Simulation summary

Formula	Symmetry	System	Method	Result	measured
ZnSe	R3m	+0.5% biaxial strain in the (0001) plane	Stillinger-Weber (force field)	average volume per atom 22.9 Å3/atom	unstrained ZnSe (F-43m): volume = 22.76 Å³/atom (diffraction)
C10H6B2F4N4	C2/m	at 2 GPa	r²SCAN+D3(BJ)	conduction-band effective mass 3.45 mₑ	-
CrV2Te4	Cm	-	DFT-PBEsol	⟨d⟩ from the Cr site to its 8 NNs 2.819 Å	-
RbK4CuSb2	R-3m	-	DFT-PBEsol	softest optical mode frequency at q = 0 (negative if unstable) 38.29 cm^-1	-
C2Si5	R3m	-	DFT-r2SCAN	theoretical energy gap 0.00 eV	-
β-Mn2V2O7	C2/m	-0.8% biaxial strain in the (001) plane	DFT-r2SCAN	net magnetization 0.91 Bohr magnetons per atom	-
SrAt2	P-3m1	on the lattice of CaAt2	rev-vdW-DF2	C33 34.47 GPa; C44 10.38 GPa; polycrystalline Poisson's ratio ν (Hill average) 0.318	-
Mn3ZnC2	P63/mmc	spins alternating (11-20) planes	AM05	average DOS within approximately ±0.4 eV of the Fermi level 0.860 states/eV per atom; maximum local spin moment 1.709 μB	-
TiCoPtAl	Pmma	+1.5% uniaxial strain along [010], other dimensions held	EAM (force field)	strain energy per atom 2.016 meV atom⁻¹; axial stress under uniaxial loading (tensile positive) 2.912 GPa	-
UCuP2	I4/mmm	-	AM05	average DOS within approximately ±0.2 eV of the Fermi level 1.342 states/eV per atom; spin polarization near EF 59.94 %; maximum local spin moment 1.432 μB	-
ZrTa2Fe3	P4/mmm	-	TPSS	net magnetization 0.35 Bohr magnetons per atom	-
HfNbO4	Pc	-	WC	theoretical energy gap 0.00 eV	-